{"formula": "ZrSSe", "case": "freestanding sheet", "xc": "r²SCAN", "average electron effective mass [m_e]": 0.48}
{"formula": "L12 AuCu₃", "xc": "EAM (force field)", "atomic volume [Å^3/atom]": 13, "experiment": "volume = 13.08 Å³/atom (diffraction)"}